DFT results

Task: estimate the DD-r2SCANH result for C6H7N3OS [#14].
Answer: computed energy gap 4.78 eV

Q: What does M05-2X give for ordered Mg0.5Zn0.5S [#26] (-3.6% uniaxial strain along [010])?
A: The computed energy gap is 5.98 eV.

Q: What does HSE03+SOC give for NbW3Ni4Ge4 [Pm] (+1.5% biaxial strain in the (001) plane)?
A: The computed energy gap is 0.00 eV.

Q: What does HSE12 give for IrPdSi [#129]?
A: The computed energy gap is 0.00 eV.

Q: What does TASK give for KGaTe2 [Cccm]?
A: The computed energy gap is 1.83 eV.

Task: estimate the hybrid DFT (HSE06) result for Mo3Co4Sn2 [#164].
Answer: computed energy gap 0.00 eV

Q: What does DFT (r2SCAN) give for Zr4TiTaN6 [#38] (+2% biaxial strain in the (100) plane, other dimensions held)?
A: The computed energy gap is 0.00 eV.

Q: What does MN12-SX give for Cs2HgSe2 [#12]?
A: The computed energy gap is 1.97 eV.
Experimentally, Cs2HgSe2 (Pbam) has an optical gap of 3.0 eV (at an unstated temperature, by diffuse reflectance, on a powder).

Task: estimate the HISS result for Ca2Sc3O6 [#12].
Answer: computed energy gap 0.00 eV

Q: What does DD-RSH-CAM give for ordered Sr0.5Ca0.5Sb2O4 [#8]?
A: The computed energy gap is 4.66 eV.

Task: estimate the DFT (r2SCAN) result for PdFe5B2 [#71] (spins ferromagnetic).
Answer: computed energy gap 0.00 eV

Q: What does rVV10 give for Sn2GeTeSe3 [#1]?
A: The computed energy gap is 0.00 eV.

Task: estimate the PBEsol+DMFT result for Ca2ZnCuO4 [#65].
Answer: computed energy gap 0.00 eV

Task: estimate the PBE0@PBE result for cesium fluorosilicate [#225].
Answer: computed energy gap 10.27 eV

Q: What does hybrid DFT (HSE06) give for BaYSb [I4/mmm] (on the lattice of BaYBi)?
A: The computed energy gap is 0.00 eV.

Q: What does HSE12 give for ZrTiGe2Se2 [P4mm]?
A: The computed energy gap is 0.00 eV.